When Ca₂AgMg (space group P2₁/m) is calculated with HSE06, the formation energy is -0.2 eV/atom. We ran r2SCAN on Zn2Cd2SeTe3 (space group R3m) (2 + 2 superlattice) (remark: doubtful: it includes the strain energy of another functional's geometry) and found that its formation energy is -0.6 eV/atom. When VMoGe₄ (space group Cmmm) (1 + 1 superlattice) is calculated with RPA@r²SCAN, the formation energy is -0.1 eV/atom. When BaAgBi (space group P6₃/mmc) is calculated with r2SCAN, the formation energy is -0.8 eV/atom. When ZnCd5SeSTe4 (space group P3m1) (1 + 1 superlattice) is calculated with r2SCAN, the formation energy is -0.6 eV/atom. Measurements on Nb3Al (Pm-3n) find a formation enthalpy of -77 kJ/mol (powder, 298 K, Knudsen effusion vapour pressure). We ran SevenNet-0 (machine-learned potential) on Cr3Si-type triniobium aluminide and found that its formation energy is -0.2 eV/atom. We ran r2SCAN on Ta2NbW3 (space group R-3m) and found that its formation energy is 0.1 eV/atom. We ran PET-OMat-S (machine-learned potential) on BaCoRhAs2 (space group I-4m2) and found that its formation energy is -0.7 eV/atom. We ran optB86b-vdW on L10 VPt and found that its formation energy is -0.6 eV/atom. When B19 MoPt is calculated with LDA (remark: doubtful: it includes the strain energy of another functional's geometry), the formation energy is -0.4 eV/atom. We ran r²SCAN+D3(BJ) on WNbSe2S2 (space group P-6m2) (2 + 2 superlattice) and found that its formation energy is -0.9 eV/atom. We ran r²SCAN+rVV10 on Ta₂NiRh (space group P2/m) (4 + 4 superlattice) and found that its formation energy is -0.3 eV/atom. We ran SevenNet-0 (machine-learned potential) on CoRhIn₄ (space group Pmmm) (2 + 2 superlattice) and found that its formation energy is -0.2 eV/atom. We ran TM on ScHfRuCo (space group P4mm) (remark: doubtful: it includes the strain energy of another functional's geometry) and found that its formation energy is -0.6 eV/atom. We ran PBEsol on ScRh2NiC (space group P4/mmm) and found that its formation energy is -0.4 eV/atom. We ran r2SCAN on MgZn₃Hg₂Te₂Se₄ (space group Cm) and found that its formation energy is -0.6 eV/atom.